DFT results

crystal & symmetry & case & theory & result & observed \\
\hline
W3MoS5Se3 & Pm & at 8 gigapascals & GFN1-xTB (tight binding) & V/N 16 Å^3/atom & - \\
InScO3 & P3m1 & - & PBEsol & εs 24 & - \\
wurtzite magnesium telluride & - & uniaxial [1-100] strain of +2% & HSE06@PBE & calculated band-gap energy 3.2 eV & unstrained MgTe (β, wurtzite, P63mc): band gap 3.49 eV (direct) \\
HfTiO4 & I-4m2 & +1% uniaxial strain along [001] & PBE & energy difference ΔE with respect to the unstrained lattice 0.538 meV per atom; uniaxial normal stress (compression negative) 1.278 GPa & - \\
Mg4Ag3Au & Im-3m & - & MACE-MPA-0 (machine-learned potential) & V/N 18 Å^3/atom & - \\
NiPtF6 & R-3 & +1.5% biaxial strain in the (0001) plane & LDA & a-axis lattice constant 4.839 Å; length of lattice vector c 13.26 Å; mass per unit volume 6.813 g/cm^3; nearest-neighbor distance averaged over all atoms 1.929 Å; d_min(Ni–first shell) 1.927 Å; d_max from Ni to its first coordination shell 1.927 Å & unstrained NiPtF6 (LiSbF6 type, R-3): density 6.35 g/cm³ (powder); unstrained NiPtF6 (R-3): a = 5.005 Å (X-ray diffraction) \\
Hf5C2N3 & I4/mmm & - & PET-OMat-S (machine-learned potential) & formation enthalpy -1.5 eV atom⁻¹ & - \\
W2SSe3 & - & atomically thin sheet, uniaxial strain of +3% in the sheet plane, transverse to the shortest primitive vector, no Poisson relaxation & PET-OMat-S (machine-learned potential) & energy difference ΔE with respect to the unstrained lattice 9.759 meV per atom; uniaxial stress as force per unit width (positive for tension) 3.265 N/m & - \\